Within PBEsol, Co2Cu2Al (Imm2) (-1.5% uniaxial strain along [100], other dimensions held) is found to have a net spin moment of 0.53 μB per atom.

trigonal Ag2ZnSiH8 (P3m1) was studied in optB88-vdW, where its density of states within about 0.4 eV of the Fermi energy equals 0.131 states/eV per atom.

Experiment gives C (diamond, Fd-3m) a band gap of 5.47 eV. Within PBE, hexagonal diamond (C) is found to have a computed band gap of 3.35 eV.

Within r2SCAN, Ba3ZrTi2O9 (Pmm2) (-2.4% uniaxial strain along [010]) (remark: doubtful) is found to have a directional harmonic mean hole mass ⟨1/mh*⟩⁻¹ of 1.353 m₀.

As measured, unstrained Te (A8, P3121) has a density of 6.2 g/cm³ (293 K). As measured, unstrained Te (hexagonal, P3121) has a = 4.45, c = 5.92 Å. trigonal Te (+1.5% biaxial strain parallel to (10-10)) was studied in PBE+D3(BJ), where its c equals 6.065 Å, its theoretical density equals 6.529 g/cm^3, its avg. NN distance rNN equals 2.918 Å, its shortest Te nearest-neighbour distance equals 2.918 Å, its first-shell Te bond distance (max.) equals 2.924 Å and its strain component in the direction normal to (10-10) equals -1.672 %.

rhombohedral Mg5In (R32) was studied in PBEsol, where its formation energy from the elements equals -0.05 eV/atom.

YAu2Tl (Fm-3m) (at 1 GPa) was studied in LDA, where its V/N equals 20.2 Å³/atom.

Within PET-MAD-S 1.6 (machine-learned potential), hexagonal CoCuSn2 (P-6m2) (-2% strain applied along the [11-20] axis) is found to have a V/N of 17.5 Å³/atom.

hexagonal Mg4PI5 (P-62m) was studied in r2SCAN, where its V/N equals 34.9 Å³/atom.

tetragonal Pb2TiCrO6 (P4/mmm) was studied in PBE, where its V/N equals 12.1 Å³/atom.

rhombohedral H2TiWO6 (R3) was studied in PBEsol, where its computed band gap equals 1.86 eV.

MoSi2-type Au2Al was studied in PBE+D3(BJ) (remark: without LO-TO splitting), where its highest Γ-point phonon frequency equals 207 cm-1.

Within PET-OMat-S (machine-learned potential), orthorhombic WTi3Si4 (Pmm2) (at a pressure of 8 GPa) is found to have a V/N of 14.2 Å³/atom.

Within SevenNet-0 (machine-learned potential), tetragonal MnFeCo3Ni3 (P-4m2) (+2% biaxial strain parallel to (001)) is found to have a V/N of 11.1 Å³/atom.

rhombohedral Mn3ZnFe8O16 (R3m) was studied in r2SCAN, where its maximum local spin moment equals 4.280 Bohr magnetons.

Within GFN1-xTB (tight binding), tetragonal Pb4SSe3 (P4/mmm) (-4.5% strain applied along the [001] axis) is found to have a V/N of 24.1 Å³/atom.

monoclinic Ag3Cu3Sn2 (Pm) was studied in PBE+D3(BJ), where its density of states within about 0.2 eV of the Fermi energy equals 0.258 states/eV per atom.

tetragonal Y3Ge6N11 (P4bm) was studied in PBE, where its computed band gap equals 2.83 eV.

Within PBE, tetragonal LiVO2 (I41/amd) (-2.4% strain applied along the [110] axis) is found to have a net spin moment of 0.00 μB per atom.

RbCaScN2 (P-4m2) was studied in PBE, where its effective mass of electrons equals 0.41 m₀.

monoclinic Al8Te2Se3S3 (Cm) (-2.25% biaxial strain parallel to (100)) was studied in rev-vdW-DF2, where its computed band gap equals 0.86 eV.

Within LDA, a sheet of SnPtTe4 is found to have a work function φ of 4.94 eV.

In experiments on unstrained Cu (Fm-3m), the volume is 11.79 Å³/atom (293 K, diffraction). Within MEAM (force field), hcp Cu (P63/mmc) (+3% biaxial strain parallel to (11-20)) is found to have a V/N of 12.3 Å³/atom.

orthorhombic Sn3GeSi2N8 (Imm2) (-2.4% biaxial strain parallel to (010)) was studied in HSE06@PBE, where its computed band gap equals 1.90 eV.

Within PBEsol, orthorhombic SrCaTi2O6 (Cmcm) (-2.25% biaxial strain parallel to (010)) is found to have an a of 7.517 Å, a lattice constant b of 7.880 Å, a c of 7.544 Å, a theoretical density of 4.748 g/cm^3, an avg. NN distance rNN of 2.043 Å and a shortest Ti nearest-neighbour distance of 1.925 Å.

trigonal Sc2Ge2Se5 (P-3m1) was studied in GLLB-SC, where its effective mass of electrons equals 0.28 m₀.

cubic ZnCd3Te4 (P-43m) (-3.6% strain applied along the [110] axis) was studied in LDA, where its computed band gap equals 0.62 eV.

A nanosheet of Sn2Cd2S3Te was studied in LDA (remark: doubtful), where its work function φ equals 4.58 eV.

Within SevenNet-0 (machine-learned potential), rhombohedral Ni4N (R-3m) is found to have a Debye characteristic temperature from elastic data of 401.1 K.

Within r2SCAN, monoclinic Zr2SiGeO8 (Cm) is found to have a V/N of 12.6 Å³/atom.

trigonal In4GaAlN6 (P3m1) was studied in PBEsol, where its V/N equals 13.9 Å³/atom.

Within HSE06@PBE, alumotantite (AlTaO4) is found to have a computed band gap of 5.29 eV.